First-principles data

tetragonal Ge$_3$Nb$_5$, -2% biaxial strain in the (001) plane by DFT (r2SCAN) -> DOS within ~0.4 eV of E$_F$ 0.389 states/eV per atom, ΔE vs. the undeformed cell 16.32 meV/atom, average in-plane stress (tensile positive) -7.832 GPa
NaLiAg2In4S8 (C2), +4.5% biaxial strain in the (001) plane by DFT-PBEsol -> hole effective mass (harmonic mean over directions) 0.452 m_e, ΔE vs. the undeformed cell 21.27 meV/atom, average in-plane stress (tensile positive) 3.148 GPa
SnO, sheet, +1% biaxial strain in its plane by DFT-PBE -> calculated E$_g$^dir 2.921 eV
double perovskite MnNiO$_6$Y$_2$ by DFT (r2SCAN) -> magnetic moment per atom 0.50 μB/atom; vs experiment: saturation moment per atom 0.497 μB (polycrystal, 5 K, magnetization up to 5 T)
fcc nickel by DFT (r2SCAN) -> DOS within ~0.2 eV of E$_F$ 1.375 states/eV per atom, Fermi-surface average of v$_F$ 3.319 10⁵ m/s, spin polarization around the Fermi energy -79.74 %, largest local spin magnetic moment μ$_{spin}$ 0.762 Bohr magnetons; vs experiment: ordered moment 0.62 μB (for Ni, neutron scattering)
Hg2SO4 (P2/c) by rev-vdW-DF2 -> volume per atom 17.0 Å³/atom; vs experiment: volume 16.61 Å³/atom (diffraction)
ordered AlAs$_{0.5}$Sb$_{0.5}$ (#156) by DFT-PBEsol -> shear sound speed (polycrystalline) 2.828 km/s, Θ$_D$ (elastic) 316.9 K
Ge$_3$Si$_2$Sn (#119), +3% biaxial strain in the (001) plane by DFT-PBE -> lowest zone-centre optic mode frequency (negative when imaginary) 63.91 cm⁻¹
C$_6$MoNb$_3$Ta$_2$ (#156) by DFT-PBEsol -> DOS within ~0.4 eV of E$_F$ 0.375 states/eV per atom, G$_{Hill}$ 221.9 GPa, VRH Young's modulus 544.9 GPa, elastic tensor component C$_{11}$ 616.4 GPa, elastic tensor component C$_{12}$ 165.6 GPa, elastic tensor component C$_{13}$ 218.1 GPa
Hf$_2$S$_6$Ti (#12), +2% biaxial strain in the (001) plane by DFT (LDA) -> electron effective mass 0.81 m_e
B$_2$O$_6$PbSi (#148) by DFT-PBE -> volume per atom 10.7 Å³/atom
TiMoS4 (P-6m2), +1.5% uniaxial strain along [1-100] by rev-vdW-DF2 (remark: doubtful: the average over energy may be far from the value at the Fermi level itself, and can even change the other way) -> DOS within ~0.2 eV of E$_F$ 0.212 states/eV per atom
delafossite CuLaO$_2$ (#166) by B3LYP -> calculated bandgap energy 4.45 eV
CoCuSi2 (Pmc21), +2.25% biaxial strain in the (001) plane by rSCAN -> DOS within ~0.2 eV of E$_F$ 0.304 states/eV per atom
HILi$_2$O (#62), +1.8% shear strain between [100] and [010] by DFT-PBE (remark: without LO-TO splitting) -> highest phonon wavenumber at q = 0 (without LO–TO splitting) 3564 cm⁻¹
ordered Hf$_{0.25}$Zr$_{0.75}$N (#164), at 12 GPa by r2SCAN+rVV10 -> DOS within ~0.4 eV of E$_F$ 0.238 states/eV per atom
PZT 50/50 (Pb$_2$ZrTiO$_6$) (#25) by DFT-PBE -> unit-cell edge length a 4.024 Å, length of lattice vector b 7.968 Å, c lattice constant 4.490 Å, crystal density 7.492 g/cm³, average nearest-neighbor distance ⟨d$_{NN}$⟩ 2.039 Å
BiIn$_4$Sb$_3$ (#115) by DFT-PBE -> crystal density 5.726 g/cm³, average nearest-neighbor distance ⟨d$_{NN}$⟩ 2.891 Å, unit-cell edge length a 4.755 Å, c lattice constant 13.26 Å, ⟨d⟩ from the In site to its 4 NNs 2.898 Å
Bi2O2Se (I4/mmm), +0.75% uniaxial strain along [001] by HSEsol -> calculated bandgap energy 1.01 eV
BaAl2HfO6 (P4/mmm) by DFT-PBE -> crystal density 7.214 g/cm³, average nearest-neighbor distance ⟨d$_{NN}$⟩ 2.011 Å, unit-cell edge length a 3.775 Å, c lattice constant 7.524 Å, ⟨d⟩ from the Hf site to its 12 NNs 2.530 Å
O$_7$Sc$_2$SiTi (#8), -0.5% uniaxial strain along [100] by DFT-PBEsol -> longest Si–X distance (X = first-shell neighbor) 1.668 Å, mean strain normal to the load axis 0.191 %
hetaerolite (zinc manganite), -2.4% uniaxial strain along [001] by DFT-PBEsol (remark: not the ground state) -> magnetic moment per atom 1.14 μB/atom
C$_6$Si$_5$Sn (#156) by DFT (LDA) -> unit-cell edge length a 3.143 Å, c lattice constant 15.52 Å, crystal density 4.142 g/cm³, average nearest-neighbor distance ⟨d$_{NN}$⟩ 1.890 Å
lonsdaleite germanium by DFT-PBE -> volume per atom 23.9 Å³/atom; vs experiment: Ge (Fd-3m): volume 22.63 Å³/atom (diffraction)